crystal	symmetry	case	theory	remark	result	experiment
ordered GeS$_{0.25}$Se$_{0.75}$	Pm	uniaxial [010] strain of +1%, laterally clamped	HSE06@PBE	doubtful: the step to a band edge, which was taken from another method's bands, may not hold here	theoretical band gap E$_{g}$ 1.41 eV	GeS0.25Se0.75 (alloy, Pnma): band gap = 1.27 eV (nanostructure, diffuse reflectance)
IrCu	P$\bar{6}$m2	biaxially strained by +2.25% in the (0001) plane, cell otherwise fixed	PBEsol	-	DOS near E$_{F}$ (about ±0.2 eV) 1.293 states/eV per atom; avg. Fermi velocity v$_{F}$ 2.778 10⁵ m/s; ΔE vs. the undeformed cell 26.12 meV per atom; mean in-plane stress σ$_{∥}$ (positive = tensile) 13.48 GPa	-
VTa5C6	P-3m1	-	r²SCAN	-	DOS near E$_{F}$ (about ±0.4 eV) 0.342 states/eV per atom	-
Ga$_{3}$NP$_{2}$	P3m1	-	PBEsol+D3(BJ)	-	E$_{f}$ -0.29 eV per atom	-
YScPb	I4/mmm	biaxially strained by -2.25% in the (001) plane, cell otherwise fixed	r²SCAN	-	DOS near E$_{F}$ (about ±0.2 eV) 1.170 states/eV per atom; ΔE vs. the undeformed cell 13.97 meV per atom; mean in-plane stress σ$_{∥}$ (positive = tensile) -3.851 GPa	-
rhombohedral Sb	-	uniaxial [0001] strain of -1.2%	PBE	doubtful	unit cell dimension c 11.31 Å	unstrained Sb (R-3m): a = 4.31, c = 11.279 Å (powder, 298 K)
Mg2HfZrO6	P4/mmm	-	r²SCAN	-	volume per atom 13.5 Å3/atom	-
AgCrSe$_{2}$	R3m	AFM, alternating (10$\bar{1}$0) planes	PBEsol	-	total magnetic moment per atom 0.00 μB per atom	AgCrSe2 (hexagonal delafossite-type, polar R3m): saturation moment per atom = 0.7 μB (single crystal, in a saturating field, pulsed-field magnetization)